GGA-PBEsol run on magnesium aluminate (Cmcm), ε_[100] = +0.75%, uniaxial finished: static εr = 15.4; vs measured: unstrained MgAl2O4 (spinel, Fd-3m): static permittivity = 8.4 (single crystal, 100 Hz to 100 kHz)
PET-MAD-S 1.6+D3(BJ) (machine-learned potential) run on MgZn2S2Te (P3m1) finished: C44 = 22.27 GPa, Hill-averaged Poisson ratio = 0.315, vL (polycrystal) = 4.748 km/s, transverse wave speed cT in a polycrystalline solid = 2.469 km/s, Debye characteristic temperature from elastic data = 288.8 K
HSE run on ZrSiC2 (P63mc), (0001) in-plane biaxial strain of -2.25% finished: V/N = 12.8 Å³ per atom
GGA-PBEsol run on Ta8Al (I4/mmm) (remark: without LO-TO splitting) finished: highest-frequency Γ mode without LO–TO splitting = 300 1/cm
optB88-vdW run on MoCoAl5 (P4/mmm) finished: magnetic moment = 0.05 Bohr magnetons per atom
PET-OMat-S (machine-learned potential) run on Ir2CoAl3 (P4/mmm) (remark: without LO-TO splitting) finished: highest-frequency Γ mode without LO–TO splitting = 418 1/cm
BLYP run on KBr2 (C2/m) (remark: doubtful) finished: V/N = 46.3 Å³ per atom
r2SCAN+rVV10 run on AlSiTe3 (P-31m) (remark: without LO-TO splitting) finished: highest-frequency Γ mode without LO–TO splitting = 508 1/cm
GGA-PBEsol run on Mn2CoAl (F-43m) (remark: doubtful) finished: maximum site-projected spin moment = 2.400 Bohr magnetons
HSE run on 2H-molybdenum ditelluride (P63/mmc), ε_[11-20] = +1%, uniaxial finished: calculated minimum direct energy gap = 1.378 eV; vs measured: MoTe2 (P63/mmc): smallest direct gap = 1.06 eV (roughly, as the A exciton's energy, at an unstated temperature, by spectroscopic ellipsometry, on exfoliated multilayer flakes)
r2SCANh run on wolframite-type MgWO4 (P2/c), +1% biaxial strain in the (001) plane finished: calculated minimum direct energy gap = 4.787 eV; vs measured: unstrained MgWO4 (wolframite, P2/c): band gap = 4.06 eV (direct, optical absorption)
GGA-PBEsol run on LiTaIrIn (F-43m) finished: V/N = 15.5 Å³ per atom
GGA-PBEsol run on Si4GeSn3 (Pmm2), 1 GPa finished: V/N = 24.9 Å³ per atom
HISS run on La2PtCu (Amm2) finished: electronic DOS in a window of about ±0.2 eV centered on the Fermi energy = 0.721 states/eV per atom, average Fermi velocity = 4.331 10⁵ m/s
GFN1-xTB (tight binding) run on Rh (P63/mmc), -1% biaxial strain in the (0001) plane finished: E(ε) − E(0) = 2.017 meV/atom, mean in-plane stress σ∥ (positive = tensile) = -3.300 GPa
DFT-LDA run on Nb4CuIn (I422) finished: electronic DOS in a window of about ±0.4 eV centered on the Fermi energy = 0.944 states/eV per atom
DD-r2SCANH run on lithium hexafluorotitanate (P-31m), [0001]–[1-100] shear strain: +1.12% finished: calculated minimum direct energy gap = 10.01 eV
OFR2 run on FeCo2PdN (P4/mmm) finished: calculated bandgap energy = 0.00 eV
Hartree-Fock run on LuNbO4 (Pban) (remark: without LO-TO splitting) finished: highest-frequency Γ mode without LO–TO splitting = 876 1/cm
HSE run on YMn2Ga2 (I4/mmm) (remark: not the ground state) finished: calculated bandgap energy = 0.00 eV
HSE run on ScTiCu (P4/nmm) finished: V/N = 17.5 Å³ per atom
r²SCAN run on CsK4H5 (C2/m) finished: electron effective mass = 0.60 mₑ
HSE run on ZrIr2Ni (P4/mmm) finished: electronic DOS in a window of about ±0.2 eV centered on the Fermi energy = 0.516 states/eV per atom, average Fermi velocity = 5.064 10⁵ m/s, shear modulus (VRH average) = 139.1 GPa, polycrystalline Young's modulus (Hill) = 353.6 GPa, C11 = 400.9 GPa, C12 = 172.0 GPa
DFT-LDA run on Na2InNbO4 (I-42m) (remark: doubtful: it includes the strain energy of another functional's geometry) finished: E_form = -2.09 eV atom⁻¹